Formula & Symmetry & Case & Theory & Remark & Volume [Å³ per atom] & experiment \\
\hline
CoAgAl2 & P4/mmm & no spin & DFT-PBEsol & - & 13.6 & - \\
AgCu2AuSn2 & I4mm & - & DFT-PBEsol & - & 17.8 & - \\
VMnSi₂ & P2₁, No. 4 & - & MACE-MPA-0 (machine-learned potential) & - & 12.5 & - \\
In₂B₂N₃As & Cm, No. 8 & at 2.5 GPa & PET-MAD-S 1.6 (machine-learned potential) & - & 12.5 & - \\
AlGa₂ScS₆ & R3, No. 146 & - & MACE-MPA-0 (machine-learned potential) & - & 19.3 & - \\
NiIrSi₂ & Pmn2₁, No. 31 & - & MACE-MPA-0 (machine-learned potential) & - & 13.4 & - \\
BiSbSe₃ & C2/m, No. 12 & - & DFT (LDA) & - & 25.7 & - \\
WHfSi₂ & Pmmm, No. 47 & at 3 GPa & DFT (LDA) & - & 14.9 & - \\
Zn₂SSe & P3m1, No. 156 & -1.2% biaxial strain in the (0001) plane & DFT (LDA) & - & 19.9 & - \\
SbVS₄ & P6̄m2, No. 187 & no spin & PBE+D3(BJ) & - & 18.9 & - \\
Ni₆Ge₂Si & P6̄, No. 174 & - & PET-OMat-S (machine-learned potential) & - & 11.7 & - \\
ZnHg₂Te₃ & C2, No. 5 & -2% biaxial strain in the (100) plane & DFT-PBEsol & - & 27.8 & - \\
RuZrSr₂O₆ & P4/mmm, No. 123 & - & MACE-MPA-0 (machine-learned potential) & not the ground state & 13.8 & - \\
CuAlSe2 & R-3m & - & PBE+D3(BJ) & - & 21.6 & CuAlSe2 (I-42d): volume = 21.54 Å³/atom (diffraction) \\
half-Heusler MnIrSb & - & +2.25% biaxial strain in the (111) plane & DFT-PBE & - & 19.9 & - \\
Cu₅YBa₂S₆ & C2/m, No. 12 & -0.75% biaxial strain in the (100) plane & DFT-PBE & - & 20.4 & - \\